Simulation summary

* corundum-type gallium(III) oxide: HSE06 volume per atom 9.6 Å^3/atom [observed: Ga2O3 (C2/m): volume = 10.44 Å³/atom (273 K, diffraction)]
* Hg3O2I in C2/m: r2SCAN+D4 volume per atom 23.3 Å^3/atom
* lead iron tantalate (Pb2FeTaO6) in C2/m: r2SCAN+U volume per atom 15.7 Å^3/atom
* YSiB2 in Pbam: r2SCAN volume per atom 14.2 Å^3/atom
* titanium tribromide (TiBr3) in Pm-3m: rev-vdW-DF2 volume per atom 33.2 Å^3/atom [observed: TiBr3 (R-3): volume = 28.21 Å³/atom (diffraction)]
* BrGdI in P-3m1: r2SCAN+rVV10 volume per atom 33.1 Å^3/atom
* C3CaCo3La3 in Imm2: r2SCAN volume per atom 20.3 Å^3/atom
* BiRbS4Si in P2_1/c: r2SCAN+rVV10 volume per atom 26.2 Å^3/atom [observed: volume = 26.63 Å³/atom (153 K, diffraction)]
* CuLiS in F-43m: PBE volume per atom 14.4 Å^3/atom
* Cu2MgSe4Si in Pmn2_1: r2SCAN+rVV10 volume per atom 21.7 Å^3/atom [observed: volume = 21.98 Å³/atom (293 K, diffraction)]
* AlBr10Na3Zr in R3m: r2SCAN volume per atom 35.2 Å^3/atom
* Be3F2H4 in P1: PBE0 volume per atom 11.0 Å^3/atom
* MgNi4Sc in R-3m: PBE volume per atom 13.5 Å^3/atom
* LaMg3P3 in P63/mmc: r2SCAN volume per atom 23.6 Å^3/atom
* AgCsTe in P6_3/mmc: r2SCAN+rVV10 volume per atom 36.6 Å^3/atom
* Bi4CuCoO8 in P4/n: r2SCAN+U volume per atom 15.3 Å^3/atom